Crystal, Symmetry, System, Theory, Remark, Theoretical band gap [eV], expt.
BaSnS2, -, "film with its surfaces parallel to the (010) planes, roughly 12 Å in thickness, outermost Ba sites occupied by Sr", HSE06@PBE, -, 2.4, -
AlN, F-43m, "(110) surface, 9.3 Å film", HSE06, -, 3.9, "bulk AlN (zincblende, F-43m): band gap = 5.4 eV (indirect)"
InAlGa2O6, R3, -, GW (G0W0@PBE), -, 4.1, -
Sr2PdO3(010) slab, Immm, film thickness 4.0 Å, HSE06, -, 2.1, -
TaPbS2, P63/mmc, -, GGA-PBE, -, 0.0, "band gap = 0 eV (a metal, no gap)"
InGa2Sb3Te9, -, 2D sheet, RPBE, doubtful: so small a gap may close between the k-points, 0.0, -
Zn3SSeTe, Cm, -, HSE06@PBE, -, 1.8, -
GeBiInSe4, -, 2D sheet, HSE06, -, 1.2, -
In2Al4As3P3, P3m1, -, HSE06, -, 1.7, -
ReSTe, F-43m, -, GGA-PBEsol, doubtful: the gap is so narrow that the bands may be crossed or inverted, 0.1, -
Li3GaAl2O6, C2/m, "(100) surface, 8.7 Å film", PBE0@PBE, -, 4.9, -
Ge2SSe, P21/m, "2D sheet, 4 ML", LDA, -, 1.0, "bulk Ge2SSe (alloy, Pnma): band gap = 1.28 eV (optical absorption)"